Simulation summary

- triclinic Sm8Cs8Ge7SiSe32 in #1: HSEsol E_f -1.4 eV per atom
- cubic AgPd5Se8 (silver palladium selenide) in #216: r²SCAN E_f -0.3 eV per atom
- tetragonal Zr4CoNi intermetallic in #97: r²SCAN E_f -0.2 eV per atom
- beta-tellurium trioxide: r²SCAN E_f -0.9 eV per atom [expt.: formation enthalpy -348 kJ/mol (298 K)]
- monoclinic Sr2PdAl3 intermetallic in #8: r²SCAN E_f -0.5 eV per atom
- rhombohedral silver tantalate in #167: r²SCAN E_f -2.2 eV per atom
- orthorhombic Ag2GeSeS2 in #36: r2SCAN+rVV10 E_f -0.3 eV per atom
- monoclinic sodium cyanate in #8, spin-paired calculation: r²SCAN E_f -1.0 eV per atom
- orthorhombic Ba3Pt4Bi4 intermetallic in #71: r²SCAN E_f -0.8 eV per atom
- YNi2Ga5 in Immm: PBEsol E_f -0.5 eV per atom
- cubic Sr6VO8 (strontium vanadium oxide) in #225: r²SCAN E_f -2.9 eV per atom
- orthorhombic Al2SeO6 in #58: HSE06 E_f -2.0 eV per atom
- rhombohedral Ca2Al3Si (calcium aluminum silicide) in #166: r²SCAN E_f -0.4 eV per atom
- monoclinic RuPt15B16 (ruthenium platinum boride) in #8: r²SCAN E_f -0.2 eV per atom
- rhombohedral BiAsSe3 in #160: r2SCAN+rVV10 E_f -0.2 eV per atom
- YSn3 in Amm2: r²SCAN E_f -0.4 eV per atom [expt.: YSn3 (Pm-3m): formation enthalpy -209.2 kJ/mol (calorimetry)]